How well do first-principles methods describe In2W3O12 (Pbcn)?

Volume: experiment: 18.38 Å³/atom (diffraction) | calculated: PET-MAD-S 1.6 (machine-learned potential) 18.66 Å³/atom; r2SCAN 18.74 Å³/atom; r²SCAN+D3(BJ) 18.32 Å³/atom; HSE06 19.08 Å³/atom; CHGNet 0.3.0 (machine-learned potential) 19.78 Å³/atom; r²SCAN+D3(BJ)-ATM 18.43 Å³/atom; r²SCAN+D3(BJ)+SOC 18.3 Å³/atom; PET-OMAD-S (machine-learned potential) 19.1 Å³/atom; AM05 19.09 Å³/atom; PBEsol 18.94 Å³/atom